Computed values

In3Se2S (space group Cm), sheet, 2 layers
functional: optB88-vdW
remark: doubtful
valence band maximum below the vacuum level: 6.0 eV

PbSnO2 (space group P4/nmm), two-dimensional crystal, 1-layer slab
functional: PBE0@PBE
remark: doubtful
valence band maximum below the vacuum level: 6.7 eV

Bi2Se3, two-dimensional crystal
functional: PBE+D3
valence band maximum below the vacuum level: 6.1 eV

rock-salt TlBr(110) surface, 9.3 Å thick film
functional: GGA-PBEsol
valence band maximum below the vacuum level: 5.4 eV

wurtzite InN(10-10) surface (space group P63mc), 9.3 Å thick film
functional: HSE
valence band maximum below the vacuum level: 5.6 eV

GaBN2 (space group P3m1), (11-20) surface, 5.7 Å film
functional: vdW-DF-cx
valence band maximum below the vacuum level: 5.2 eV

4H-SiC(10-10) surface, H-capped slab of thickness 8.1 Å
functional: WC
valence band maximum below the vacuum level: 5.0 eV

Ga2AlSb3(110) surface (space group C2221), 17.4 Å thick film
functional: r2SCAN+D3(BJ)-ATM
valence band maximum below the vacuum level: 4.8 eV

Al5P3As2 (space group Imm2), (100) surface, 4.0 Å film
functional: GGA-PBE
valence band maximum below the vacuum level: 5.9 eV

Bi5SbTe9 (space group Cm), two-dimensional crystal, 1-layer slab
functional: DFT-LDA
valence band maximum below the vacuum level: 5.4 eV

β-GaSe, two-dimensional crystal, 1-layer slab
functional: PBE+D3
valence band maximum below the vacuum level: 5.8 eV
experiment: GaSe (P-6m2): ionisation energy = 5.4 eV (ultraviolet photoemission in ultrahigh vacuum)

Hg2SeTe(11-20) surface (space group R3m), 4.5 Å thick film
functional: PBE+D3
valence band maximum below the vacuum level: 5.1 eV

HfGeO4 (space group Cmmm), (100) surface, 9.7 Å film
functional: PBE0@PBE
valence band maximum below the vacuum level: 9.3 eV

BaSbCl (space group Cc), (010) surface, 5.3 Å film
functional: HSE
remark: doubtful: the cells may differ in a second way, such as a distortion that only some of them made, so their differences needn't come from the stated change
valence band maximum below the vacuum level: 4.4 eV

baddeleyite-type TaNO(001) surface, 10.1 Å thick film
functional: LAK
valence band maximum below the vacuum level: 7.2 eV

LiZnP, slab model of the (110) surface, ca. 14 Å thick, outermost lithium exchanged for silver
functional: GGA-PBE
valence band maximum below the vacuum level: 4.5 eV

In2AlAsSb2 (space group Imm2), (010) surface, 19.8 Å film
functional: GGA-PBEsol
valence band maximum below the vacuum level: 4.6 eV

InGaP2 (space group Pmn21), (100) surface, 6.0 Å film
functional: HSE06@PBE
valence band maximum below the vacuum level: 5.7 eV

AgCrP2Se6 (space group C2), sheet, 1 layer
functional: rev-vdW-DF2
valence band maximum below the vacuum level: 5.6 eV

Ga2AlP3 (space group Imm2), (010) surface, 11.7 Å film
functional: GGA-PBE
valence band maximum below the vacuum level: 5.5 eV

WS2, Te_S in a sheet, 1 out of 24
functional: GGA-PBE
remark: doubtful
valence band maximum below the vacuum level: 5.6 eV

In2GaAlN4(11-20) surface (space group P3m1), 6.7 Å thick film
functional: DFT-LDA
valence band maximum below the vacuum level: 5.8 eV

SnGe (space group R-3m), (0001) surface, 7.1 Å film, hydrogen-capped
functional: PBE+D3(BJ)
valence band maximum below the vacuum level: 4.7 eV

wurtzite MgTe(10-10) surface, 4.0 Å thick film
functional: DFT-LDA
valence band maximum below the vacuum level: 6.1 eV